breithauptite (NiSb) (space group P63/mmc)
functional: r²SCAN+rVV10
formation energy: -0.27 eV per atom
lab value: formation enthalpy -66.2 kJ/mol (NiAs type, 298 K)

Ba3(BO3)2 (barium orthoborate) (space group C2/c, No. 15)
functional: r2SCAN meta-GGA
formation energy: -3.03 eV per atom

Re5Ni (space group P-62m)
functional: r2SCAN meta-GGA
density: 19.54 g/cm³
energy above competing phases: 54 meV/atom
cohesive energy: 7.09 eV/atom
states at Fermi level: 0.77 per eV per atom

CaCO3 (space group R32)
functional: optB86b-vdW
density: 2.67 g/cm³
energy above competing phases: 24 meV/atom
lab value: CaCO3 (R-3c): density 2.7 g/cm³ (298 K)

AgCrF6Li (space group P312, No. 149)
functional: HSE06 hybrid DFT
volume: 13.4 Å³ per atom

hexagonal Ge2Sb2Te5 (space group P-3m1)
functional: r²SCAN+D4
density: 6.28 g/cm³
energy above competing phases: 27 meV/atom
lab value: density 6.35 g/cm³ (trigonal, single crystal, X-ray density)

IrLiNiO4 (space group Imma, No. 74)
functional: r²SCAN+U
density: 7.06 g/cm³

inverse Heusler CoFe2Ga
functional: DFT (PBE)
formation energy: -0.14 eV per atom

CdLuNaTe3 (space group R3m, No. 160)
functional: HSE06 hybrid DFT
formation energy: -1.15 eV per atom

B4CeRu6 (space group P-6, No. 174)
functional: r2SCAN meta-GGA
formation energy: -0.22 eV per atom

B3Mo5 (space group I4/mcm, No. 140), no spin
functional: r2SCAN meta-GGA
formation energy: -0.37 eV per atom

Al2Ga6S9 (space group P3m1, No. 156)
functional: r²SCAN+rVV10
density: 3.53 g/cm³
energy above competing phases: 12 meV/atom
cohesive energy: 4.05 eV/atom

BiO(IO3) (bismuth oxyiodate) (space group P21, No. 4)
functional: r²SCAN with spin-orbit coupling
band gap with spin-orbit coupling in r2SCAN: 2.66 eV
lab value: BiO(IO3) (Pca21): optical gap 3.27 eV (indirect, hydrothermal photocatalyst powder, UV-vis diffuse reflectance Tauc)

B3Ir4Zn (space group Amm2, No. 38)
functional: DFT (PBE)
formation energy: -0.26 eV per atom

Np2Se5 (space group P42/nmc, No. 137)
functional: r2SCAN meta-GGA
density: 8.77 g/cm³
energy above competing phases: 1 meV/atom
cohesive energy: 4.49 eV/atom
states at Fermi level: 0.67 per eV per atom

CuSO4 (space group Cmcm)
functional: r²SCAN+rVV10
volume: 10.8 Å³ per atom
lab value: CuSO4 (Pnma): volume 11.30 Å³/atom (diffraction)

Rb2AgGdCl6 (space group Fm-3m)
functional: r²SCAN+rVV10
remark: the crystal is unstable
energy of hydrolysis to HCl: 0.00 eV per H₂O

Ca8NiP (space group R3m, No. 160)
functional: r2SCAN meta-GGA
volume: 36.1 Å³ per atom

ClCr5Se7 (space group R3m, No. 160)
functional: r2SCAN meta-GGA
volume: 21.0 Å³ per atom

Ru2TaZr (space group Fm-3m, No. 225)
functional: r2SCAN meta-GGA
formation energy: -0.52 eV per atom

KNa3H4 (space group Pm-3m)
functional: r2SCAN meta-GGA
electronic permittivity by r2SCAN: 2.83

BeNaSb (space group P-6m2, No. 187)
functional: HSEsol
volume: 23.3 Å³ per atom
lab value: BeNaSb (P63/mmc): volume 23.10 Å³/atom (diffraction)

LiAlO2 (space group P63mc)
functional: r2SCAN meta-GGA
energy above competing phases: 40 meV/atom

SbSe3SnTl (space group P-1, No. 2)
functional: HSE06 hybrid DFT
calculated band gap: 0.86 eV

Ag2Cs4Te3 (space group Cmcm, No. 63)
functional: r2SCAN meta-GGA
calculated band gap: 1.77 eV

CrGeO4 (space group I41md, No. 109)
functional: r2SCAN meta-GGA
density: 5.58 g/cm³
energy above competing phases: 26 meV/atom
cohesive energy: 5.10 eV/atom
states at Fermi level: 0.09 per eV per atom

NSU (space group P4/nmm, No. 129)
functional: r2SCAN meta-GGA
largest atomic moment: 1.02 μB
magnetisation: 0.25 T
size of the spin polarisation at Fermi level: 100 %
lead of parallel spins over the best other order: 5 meV per magnetic atom

Se5TeW3 (space group Cm, No. 8)
functional: optB86b-vdW
magnetic moment: 0.00 μB per atom

Co2Si2Y (space group I4/mmm, No. 139), no spin
functional: r2SCAN meta-GGA
shear modulus: 109 GPa

Cs3NiO5Se (space group P-1, No. 2)
functional: r²SCAN+U
density: 4.17 g/cm³
energy above competing phases: 57 meV/atom

F8GdNaPd2 (space group I422, No. 97)
functional: r2SCAN meta-GGA
volume: 13.5 Å³ per atom

NiSO4·H2O (space group C2/c, No. 15)
functional: r²SCAN+U+rVV10
largest atomic moment: 1.73 μB
magnetisation: 0.00 T
lead of parallel spins over the best other order: -3 meV per magnetic atom